When Pt4PdNi (Cmmm, #65) is calculated with GGA-PBEsol, the density of states within about 0.2 eV of the Fermi level is 1.265 states/eV per atom, the spin polarisation near the Fermi level is -13.36 % and the largest spin moment on one atom is 0.694 μB. We ran GGA-PBEsol on Ru2Ir3Co (Amm2, #38) (-2% axial strain in the [100] direction) and found that its net magnetic moment is 0.13 μB per atom. When LiCu3ZrTe4 (P-43m, #215) is calculated with AM05 (remark: without LO-TO splitting), the highest zone-center phonon frequency is 347 cm⁻¹. When K3MoSe4 (I-43m, #217) is calculated with PBEsol+DMFT, the largest lasting moment of a d shell in the paramagnet is 0.829 μB, the largest instantaneous moment of a d shell is 1.891 μB and the mass enhancement of the quasiparticles is 1.569. We ran PET-OMat-S (machine-learned potential) on InPd6Te (P4/mmm) and found that its bulk modulus is 138 GPa. When CsHgN3O6 (R3, #146) is calculated with GGA-PBEsol (remark: doubtful: two programs disagree under PBEsol), the mean electron effective mass is 0.37 electron masses. We ran rev-vdW-DF2 on La4Zn4Al3In (Pm, #6) (-2.25% axial strain in the [100] direction) and found that its density of states within about 0.4 eV of the Fermi level is 0.616 states/eV per atom. When Sn2BiSbTe5 (Cmc2_1, #36) is calculated with r2SCAN0, the calculated smallest direct gap is 1.242 eV. When KVBr6 (F-43m, #216) is calculated with GGA-PBEsol, the formation energy is -1.06 eV per atom. When In4GaScN6 (P3, #143) is calculated with LAK, the volume is 15.2 Å³ per atom. When MnZnF4 (P1) is calculated with r2SCANh (remark: not the ground state), the calculated band gap is 3.18 eV. When MoPdS4 (P21/c) is calculated with r²SCAN, the bulk modulus is 119 GPa. We ran CAM-B3LYP on stannite-type Cu2ZnGeSe4 (-1% (100) biaxial strain) and found that its calculated smallest direct gap is 3.395 eV, its energy relative to the unstrained cell is 1.227 meV/atom and its mean in-plane stress, positive in tension is -0.884 GPa. Measurements on unstrained Cu2ZnGeSe4 (I-4) find a band gap of 1.38 eV (powder, diffuse reflectance). When LiZn2GaS4 (I-42m, #121) is calculated with HSE, the formation energy is -1.04 eV per atom. When InPbGaF6 (P312, #149) is calculated with r²SCAN, the formation energy is -2.50 eV per atom. We ran r2SCAN+D3(BJ) on BiS2 (C2/m, #12) and found that its mean electron effective mass is 0.44 electron masses.